When Ga$_{5}$P$_{3}$As$_{2}$ (R3m, No. 160) is calculated with r²SCAN+D4, the ΔH$_{f}$ is -0.49 eV per atom.
When W$_{2}$MoPd$_{3}$Si$_{3}$ (I4mm, No. 107) is calculated with optB88-vdW (remark: doubtful: it includes the strain energy of another functional's geometry), the ΔH$_{f}$ is 0.06 eV per atom.
When In$_{3}$GaAs$_{4}$ (Amm2, No. 38) is calculated with GGA-PBE, the ΔH$_{f}$ is -0.25 eV per atom.
When Ti2TaAl5 (Pmm2) is calculated with PET-OMAD-S (machine-learned potential), the ΔH$_{f}$ is -0.35 eV per atom.
We ran PET-MAD-S 1.6 (machine-learned potential) on proustite silver thioarsenite and found that its ΔH$_{f}$ is -0.18 eV per atom. Measurements on Ag3AsS3 (R3c) find a formation enthalpy of -111.3 kJ/mol (powder, 298 K, high-temperature reaction calorimetry).
We ran LDA on GePb$_{9}$ (R3m, No. 160) and found that its ΔH$_{f}$ is 0.31 eV per atom.
When Cd4MgZnSe2Te4 (P3m1) is calculated with PET-OMAD-S (machine-learned potential), the ΔH$_{f}$ is -0.53 eV per atom.
We ran GGA-PBE on Hf$_{3}$ZrO$_{8}$ (P$\bar{4}$m2, No. 115) and found that its ΔH$_{f}$ is -3.40 eV per atom.
When Cu2ZnSnO4 (P-3m1) is calculated with GGA-PBE, the ΔH$_{f}$ is -0.81 eV per atom.
When TiGe$_{3}$O$_{8}$ (C2/m, No. 12) is calculated with GGA-PBE, the ΔH$_{f}$ is -1.95 eV per atom.
When TiV$_{2}$NbSi$_{4}$ (Pmm2, No. 25) is calculated with PET-MAD-S 1.6 (machine-learned potential), the ΔH$_{f}$ is -0.34 eV per atom.
We ran SevenNet-0 (machine-learned potential) on SRO (SrRuO$_{3}$) (Imma, No. 74) and found that its ΔH$_{f}$ is -1.80 eV per atom.
When MgSc2C2 (P-6m2) is calculated with GGA-PBE, the ΔH$_{f}$ is 0.10 eV per atom.
We ran vdW-DF on Ta2NbP3 (P-62c) (remark: doubtful: it includes the strain energy of another functional's geometry) and found that its ΔH$_{f}$ is -0.34 eV per atom.
We ran BLYP on NiAs-type titanium monosulfide (remark: doubtful: it includes the strain energy of another functional's geometry) and found that its ΔH$_{f}$ is -1.27 eV per atom. Measurements on it find a formation enthalpy of -269 kJ/mol (hexagonal, 298 K).
When Ba$_{2}$ZrTe$_{4}$ (I4/mmm, No. 139) is calculated with GGA-PBEsol, the ΔH$_{f}$ is -1.30 eV per atom.
We ran GGA-PBEsol on CuWO$_{3}$ (Pm$\bar{3}$m, No. 221) and found that its ΔH$_{f}$ is -1.30 eV per atom.
When BaPbO3 (Imma) (started as C2/m) is calculated with vdW-DF, the ΔH$_{f}$ is -1.89 eV per atom.
We ran revTPSS on InAlBi$_{2}$ (Pmmm, No. 47) (remark: doubtful: it includes the strain energy of another functional's geometry) and found that its ΔH$_{f}$ is 0.14 eV per atom.
When Si2O3 (Cmcm) is calculated with GGA-PBE (remark: doubtful: it includes the strain energy of another functional's geometry), the ΔH$_{f}$ is -1.82 eV per atom.
When calcium nitride hydride (Ca$_{2}$NH) (P$\bar{3}$m1, No. 164) is calculated with LDA, the ΔH$_{f}$ is -1.17 eV per atom.
We ran GGA-PBE on divanadium nitride (V$_{2}$N) (I4$_{1}$/amd, No. 141) (remark: doubtful: it includes the strain energy of another functional's geometry) and found that its ΔH$_{f}$ is -0.83 eV per atom. As measured, V2N (P-31m) has a formation enthalpy of -264.5 kJ/mol (298 K).
We ran MACE-MPA-0 (machine-learned potential) on CrTiN$_{2}$ (P4/mmm, No. 123) and found that its ΔH$_{f}$ is -1.08 eV per atom.
When Bi$_{2}$PbZrO$_{6}$ (Pmm2, No. 25) is calculated with MACE-MPA-0 (machine-learned potential), the ΔH$_{f}$ is -1.82 eV per atom.
When HfAu$_{3}$ (R$\bar{3}$m, No. 166) is calculated with LDA (remark: doubtful: it includes the strain energy of another functional's geometry), the ΔH$_{f}$ is -0.37 eV per atom.
We ran rev-vdW-DF2 on SnCdSeTe (R3m, No. 160) and found that its ΔH$_{f}$ is -0.37 eV per atom.
We ran GGA-PBE on a two-dimensional crystal of NbWTiS$_{6}$ and found that its ΔH$_{f}$ is -0.98 eV per atom.
We ran GGA-PBEsol on tetragonal HfNbO4 (hafnium niobium oxide) (I4_1/a, tetragonal) (remark: doubtful: it includes the strain energy of another functional's geometry) and found that its ΔH$_{f}$ is -3.16 eV per atom.
When HfCoRuSi$_{2}$ (Cmme, No. 67) is calculated with LDA (remark: doubtful: it includes the strain energy of another functional's geometry), the ΔH$_{f}$ is -0.77 eV per atom.
When Ti$_{4}$Hf$_{2}$C$_{5}$ (R$\bar{3}$m, No. 166) is calculated with GGA-PBEsol, the ΔH$_{f}$ is -0.69 eV per atom.
We ran revPBE on TaZr3C4 (P-6m2) (remark: doubtful: it includes the strain energy of another functional's geometry) and found that its ΔH$_{f}$ is -0.62 eV per atom.
We ran SevenNet-0+D3(BJ) (machine-learned potential) on BiF3 (P63/mmc) and found that its ΔH$_{f}$ is -2.43 eV per atom. Experiment gives BiF3 (phase not stated) a formation enthalpy of -216 kcal/mol (298 K).